When CsBr (Fm-3m) (on the lattice of CsCl) is calculated with WC (remark: without LO-TO splitting), the ω_max(Γ) is 96 cm-1. When unstrained CsBr (Pm-3m) is measured, the highest zone-centre phonon is 76.39 cm⁻¹ (measured phonon dispersion).